First-principles data

Within PET-MAD-S 1.6 (machine-learned potential), BaSrRhGe (R3m) is found to have a cell volume per atom of 34.4 Å³/atom.

SrVZnF$_6$ (P312) was studied in BLYP, where its largest single-site spin moment (m$_{max}$) equals 2.718 μB.

A neutral polonium vacancy defect in BaCdOPo (P6$_3$mc) (supercell size: 32 atoms) was studied in hybrid DFT (HSE06), where its computed maximum gap around the Fermi energy equals 0.826 eV and its computed E$_{gap}$ (HOMO-LUMO) equals 0.826 eV.

Within HSE12, the Cr$_4$Ni(010) surface (Fmmm) (7.7 Å thick layer) is found to have a density of states N(E) averaged over approximately E$_F$ ± 0.2 eV of 0.558 states/eV per atom.

An iron dopant on a nickel site in Ti$_3$Ni$_2$Si$_4$ (C2/m) (1-in-8 replacement) was studied in hybrid DFT (HSE06), where its substitution energy E$_{sub}$ equals 1.74 eV.

Neutral interstitial cadmium in Cd$_8$S$_7$Se (Pmm2) (32-atom host supercell, chemical potentials taken from the elemental phases) was studied in r2SCAN+D3(BJ)-ATM, where its E$_f$ equals 2.89 eV.

Zr$_2$Pt$_{12}$CuAg (I4/mmm) was studied in EAM (force field), where its cell volume per atom equals 15.8 Å³/atom.

CaIrO$_4$ (P2$_1$/c) was studied in r2SCAN+D3(BJ)-ATM (remark: doubtful: it includes the strain energy of another functional's geometry), where its formation energy equals -1.60 eV per atom.

An atomically thin sheet of Mg$_2$VI$_6$ (C2/m) (thickness of 2 layers) was studied in HSE12, where its m$_e$* equals 0.50 m_0.

Sc4PdZnGa2 (R-3m) was studied in DFT (LDA), where its density of states N(E) averaged over approximately E$_F$ ± 0.2 eV equals 0.611 states/eV per atom.

Within hybrid DFT (HSE06), a bromine dopant on a selenium site (next to 2 Cd and 2 Zn) in Cd$_2$ZnSe$_3$ (Imm2) (1-in-15 replacement) is found to have a computed maximum gap around the Fermi energy of 1.558 eV and a computed E$_{gap}$ (HOMO-LUMO) of 0.000 eV. In experiments on undoped Cd2ZnSe3 (alloy, P63mc), the band gap is 1.99 eV (295 K, photoluminescence).

P substituting for N in TiTaN (P3m1) (1 in 9) was studied in DFT (PBEsol), where its substitution energy E$_{sub}$ equals 3.33 eV.

Within SCAN, a neutral platinum-on-tungsten antisite defect in WPt$_5$ (R32) (supercell size: 24 atoms) is found to have a density of states N(E) averaged over approximately E$_F$ ± 0.4 eV of 0.933 states/eV per atom.

La2AgSn2 (P4/mbm) was studied in PET-OMat-S (machine-learned potential), where its B$_0$ equals 55 GPa.

the VWAsP(010) surface (Pmn2$_1$) (11.4 Å thick layer) was studied in DFT (r2SCAN), where its average distance from each atom to its closest neighbor equals 2.436 Å, its film thickness (nucleus to nucleus) equals 10.58 Å and its shortest nearest-neighbor distance equals 2.356 Å.

Within DFT (PBEsol), MgCu$_2$SiS$_2$TeSe (Cm) (remark: doubtful) is found to have a ⟨ε$_∞$⟩ of 8.339 and a n$_∞$ (orientational average) of 2.888.